DFT results

formula	symmetry	case	functional	remark	result	observed
MoSiC<sub>2</sub>	P3m1, no. 156	nitrogen replacing carbon (next to 4 Mo), substituted fraction x = 1/16	revPBE	-	density of states within about 0.4 eV of the Fermi level 0.363 states/eV per atom	-
hexagonal Laves phase HfAl<sub>2</sub> (10-10) surface	-	9.1-Å-thick slab	MACE-MPA-0 (machine-learned potential)	-	surface energy 1.7 J/m²	-
sapphire (aluminium oxide)	-	(0001) surface, 8.8-Å-thick slab	rigid-ion Morse (force field)	-	surface energy 2.7 J/m²	Al2O3 (R-3c): mean surface energy = 1 J/m² (from equilibrium with liquid nickel, sessile drop)
ZrTaC<sub>2</sub>	R-3m, no. 166	tungsten replacing tantalum, doped with 25% tungsten	PBEsol	-	lattice constant a 3.196 Å; lattice constant c 15.76 Å; mean distance from the doped site to its 6 nearest neighbours 2.209 Å; change in volume per atom -1.057 %	-
In<sub>6</sub>Se<sub>3</sub>Te<sub>2</sub>S	Cm, no. 8	2D sheet, 1-layer slab	revPBE+D3(BJ)	doubtful: it includes the strain energy of another functional's geometry	cleavage energy 0.5 J/m²	-
LaMnSi<sub>2</sub>	Cmcm, no. 63	ε<sub>biaxial</sub> = -1%, strain plane (010)	PBEsol	-	density of states within about 0.4 eV of the Fermi level 0.505 states/eV per atom; spin polarisation near the Fermi level -19.78 %; largest spin moment on one atom 1.782 μB	unstrained LaMnSi2 (Cmcm): ordered moment = 2.07 μB (for Mn, 2 K, neutron powder diffraction)
Cd4TeSe3	P-43m	-	PET-MAD-S 1.6 (machine-learned potential)	-	volume 30 Å³ per atom	-
ordered Sn<sub>0.25</sub>Ge<sub>0.75</sub>Te (0 1 0) surface	Cm, no. 8	6.3-Å-thick slab	HSE06	-	calculated band gap 0.7 eV	-